DFT results

| Formula | Space group | System | experimental value | Functional | Remark | Result |
|---|---|---|---|---|---|---|
| AsIn2P | R3m | neutral P-site vacancy (VP) (site 2 of 2), 32-atom cell, from the pure elements | - | MACE-MPA-0 (machine-learned potential) | - | defect formation enthalpy ΔHf 1.85 eV |
| zinc blende GaSb | F-43m | Zn substitutional on Ga (ZnGa), 1 in 16 | - | PBE+D3(BJ) | doubtful: it includes the strain energy of another functional's geometry | ΔE_sub 0.29 eV |
| InLu2Pd2 | P4/mbm | (100) surface, 7.5 Å film | - | SCAN | - | E_vac − EF 3.39 eV |
| Li2NbO6Ta | R3 | As substitutional on O (AsO) (site 1 of 2), 1 in 24 | - | GGA-PBEsol | - | calculated widest DOS gap near the Fermi level EF 1.327 eV; calculated E_LUMO − E_HOMO 0.537 eV |
| θ-Al2O3 | C2/m | (110) surface, 5.7 Å film | - | PBE+D3(BJ) | - | IP 7.25 eV |
| Hg2Te3Zn | C2 | Al substitutional on Hg (AlHg), 1 in 8 | - | PET-MAD-S 1.6+D3(BJ) (machine-learned potential) | - | ΔE_sub -0.15 eV |
| Zn3S2Se | R3 | In substituting for Zn (site 4 of 4), 1 in 12 | - | r2SCAN+rVV10 | - | total spin moment ms of the cell 0.953 Bohr magnetons; largest on-site spin moment 0.261 Bohr magnetons |
| S6Ta2W | - | 2D form | - | PBE+SOC | doubtful: it includes the strain energy of another functional's geometry | ΔHf -0.96 eV/atom |
| Ge2Si | C2/m | (100) surface, 12.0 Å film, hydrogen-capped | - | PET-OMAD-S (machine-learned potential) | - | γ (relative to bulk and molecular H2) 0.233 J/m^2 |
| Cs5KSe4Zn | Cc | - | - | GGA-PBEsol | doubtful: it includes the strain energy of another functional's geometry | ΔHf -1.22 eV/atom |
| HfSSe | P3m1 | 2D form, 4 layers | - | LAK | - | calculated band-gap energy 1.09 eV |
| AsPTa | C2/m | (010) surface, 6.7 Å film | - | GGA-PBEsol | - | E_vac − EF 4.67 eV |
| MoReS4 | Pmma | 2D form, 1 layer | - | GGA-PBE | - | density of states within about 0.2 eV of the Fermi energy 0.510 states/eV per atom |
| Cd2Se3Sn | P-3m1 | - | - | r²SCAN | doubtful | density of states within about 0.4 eV of the Fermi energy 0.065 states/eV per atom |
| hexagonal GePd2 | P-62m | - | - | PET-OMat-S (machine-learned potential) | - | mean atomic volume 15.4 Å3/atom |
| hcp Mg | P63/mmc | - | volume 23.79 Å³/atom (diffraction) | PET-OMat-S (machine-learned potential) | - | mean atomic volume 22.7 Å3/atom |